MnGeO4 (space group I4_1md) by HSE06 → calculated minimum vertical gap between the valence and conduction bands 2.83 eV
AgCuO2 (space group C2/m) by HSE06 → calculated minimum vertical gap between the valence and conduction bands 1.88 eV, calculated band gap in the presence of spin-orbit coupling 1.10 eV, calculated density 6.40 g/cm3, decomposition energy ΔEd (compound minus competing phases) 112 meV atom⁻¹
Hg3O2(BF4)I2 (space group P2_1/c) by HSE06 → calculated minimum vertical gap between the valence and conduction bands 1.14 eV
AgInS2 (silver indium disulfide) (space group Fd-3m) by HSE06 → calculated minimum vertical gap between the valence and conduction bands 0.79 eV [lab value: AgInS2 (chalcopyrite, I-42d): band gap = 1.91 eV (300 K, direct, photoconductivity)]
CsNa7S20 (space group C2/c) by HSE06 → calculated minimum vertical gap between the valence and conduction bands 2.78 eV, calculated density 2.15 g/cm3, decomposition energy ΔEd (compound minus competing phases) 7 meV atom⁻¹
Ca2Pd2O5 (space group Pmc2_1) by r²SCAN → calculated minimum vertical gap between the valence and conduction bands 0.96 eV
BeF2 (space group P42/nmc) by r²SCAN0 → calculated minimum vertical gap between the valence and conduction bands 11.85 eV, calculated density 2.73 g/cm3, decomposition energy ΔEd (compound minus competing phases) 64 meV atom⁻¹ [lab value: BeF2 (amorphous, glass): density = 1.982 g/cm³]
trirutile-type magnesium bismuthate by HSE06 → calculated minimum vertical gap between the valence and conduction bands 1.09 eV [lab value: optical gap = 1.8 eV (at an unstated temperature, on a degenerate n-type polycrystal)]
NiGe2O5 (space group Cm) by r²SCAN+U → calculated minimum vertical gap between the valence and conduction bands 2.92 eV
MnReF6 (space group R-3) by r²SCAN+U → calculated minimum vertical gap between the valence and conduction bands 3.60 eV
SeIBr (space group Pna2_1) by HSE06 → calculated minimum vertical gap between the valence and conduction bands 1.84 eV, calculated band gap in the presence of spin-orbit coupling 1.69 eV
HfMo2O5 (space group P-1) by r²SCAN → calculated minimum vertical gap between the valence and conduction bands 1.08 eV
NaScTe2 (space group R-3m) by HSE06 → calculated minimum vertical gap between the valence and conduction bands 2.16 eV, calculated band gap in the presence of spin-orbit coupling 1.13 eV [lab value: band gap = 1.2 eV (powder, optical absorption)]
CuFeO(AsO4) (space group C2/c) by HSE06 → calculated minimum vertical gap between the valence and conduction bands 3.39 eV, calculated band gap in the presence of spin-orbit coupling 3.37 eV, calculated density 4.93 g/cm3, decomposition energy ΔEd (compound minus competing phases) 43 meV atom⁻¹
Y2Tc2O7 (space group Fd-3m) by HSE06 → calculated minimum vertical gap between the valence and conduction bands 2.91 eV, calculated density 6.10 g/cm3, decomposition energy ΔEd (compound minus competing phases) -36 meV atom⁻¹
ZnMnO2 (space group I-42d) by r²SCAN+U → calculated minimum vertical gap between the valence and conduction bands 1.17 eV
BiOS (space group P-1) by r²SCAN+rVV10 → calculated minimum vertical gap between the valence and conduction bands 1.56 eV
Cs2Fe2HfO3(PO4)2 (space group R3) by HSE06 → calculated minimum vertical gap between the valence and conduction bands 1.93 eV, calculated density 4.23 g/cm3, decomposition energy ΔEd (compound minus competing phases) 110 meV atom⁻¹
Zn3MoO6 (space group Pna2_1) by r²SCAN+rVV10 → calculated minimum vertical gap between the valence and conduction bands 2.05 eV
SiP2N4S (space group P2_1) by r²SCAN+rVV10 → calculated minimum vertical gap between the valence and conduction bands 2.86 eV
Na3AgPd2Te4 (space group Pmn2_1) by HSE06 → calculated minimum vertical gap between the valence and conduction bands 1.54 eV
MgScZrN3 (space group C2/m) by HSE06 → calculated minimum vertical gap between the valence and conduction bands 2.24 eV, calculated band gap in the presence of spin-orbit coupling 1.56 eV
Ag4RuO5 (space group P-1) by HSE06 → calculated minimum vertical gap between the valence and conduction bands 1.54 eV, calculated density 7.18 g/cm3
Mg4GeSiO8 (space group F-43m) by r²SCAN → calculated minimum vertical gap between the valence and conduction bands 4.84 eV
AgFe4F14 (space group P2_1/c) by HSE06 → calculated minimum vertical gap between the valence and conduction bands 2.69 eV, calculated density 4.14 g/cm3, decomposition energy ΔEd (compound minus competing phases) 61 meV atom⁻¹
Mg2TaO4 (space group I41/amd) by r²SCAN → calculated minimum vertical gap between the valence and conduction bands 1.38 eV
zinc-blende ZnTe by HSE06+D3 → calculated minimum vertical gap between the valence and conduction bands 2.43 eV, calculated density 5.81 g/cm3, decomposition energy ΔEd (compound minus competing phases) -322 meV atom⁻¹ [lab value: band gap = 2.26 eV, density = 5.72 g/cm³]
SrY2Te4 (space group C2/m) by HSE06 → calculated minimum vertical gap between the valence and conduction bands 1.87 eV, calculated band gap in the presence of spin-orbit coupling 1.35 eV
K2Fe2TiO6 (space group C2221) by HSE06 → calculated minimum vertical gap between the valence and conduction bands 4.55 eV
Na2TeO4 (sodium tellurate(VI)) (space group Pbcn) by HSE06 → calculated minimum vertical gap between the valence and conduction bands 3.94 eV
Ag2Hg2GeO5 (space group P2/c) by r²SCAN+rVV10 → calculated minimum vertical gap between the valence and conduction bands 0.76 eV
Y2RuO5 (space group P4_2/m) by r²SCAN → calculated minimum vertical gap between the valence and conduction bands 0.93 eV